First-principles data

tetragonal LuSi2 [#141] by DFT-PBEsol => atomic volume 17.9 Å3/atom [experiment: LuSi2 (P6/mmm): volume 16.44 Å³/atom (diffraction)]
In3Al2N5 [I-4m2] by DFT-HSE06 => calculated minimum direct band gap 1.550 eV [experiment: Al0.40In0.60N (alloy, P63mc): optical gap 2.3 eV (film, 298 K, apparent gap, high residual carrier concentration, optical transmittance)]
rhombohedral AlYLa2O6 [#148] by DFT-HSE06 => calculated band gap 6.21 eV
wurtzite MgSe [P63mc], -1% biaxial strain in the (0001) plane by evGW0@PBEsol => calculated minimum direct band gap 4.444 eV [experiment: unstrained MgSe (zinc blende, F-43m): band gap 4.05 eV (300 K)]
rhombohedral Al4Mo [#166] by r2SCAN+SOC => atomic volume 15.9 Å3/atom
Y2SbSe [R-3m] by DFT-r2SCAN => ΔEf -1.73 eV atom⁻¹
orthorhombic GaNi2Zr2 [#65], on the lattice of Ti2Ni2Ga by DFT (LDA) => calculated band gap 0.00 eV
orthorhombic S [#63] by SCAN+rVV10 => atomic volume 23.6 Å3/atom [experiment: S (Fddd): volume 25.76 Å³/atom (298 K, diffraction)]
Ti2CuNi3Al2 [P-4m2] by MACE-MPA-0 (machine-learned potential) => ΔEf -0.54 eV atom⁻¹
tetragonal ordered Mg0.5Zn0.5O [#115], -1% uniaxial strain along [001] by DFT-PBEsol => atomic volume 11.8 Å3/atom
triclinic Tl4H4Te3Se [#1] by PBEsol+D3(BJ) (remark: doubtful: it includes the strain energy of another functional's geometry) => energy of mixing ΔE_mix (reference states: TlHSe and TlHTe, both in space group P-1) 3.370 meV/atom
orthorhombic In2TlMn3Ti6 [#65] by DFT-PBEsol => near-Fermi-level density of states (DOS, window half-width ≈ 0.4 eV) 0.630 states/eV per atom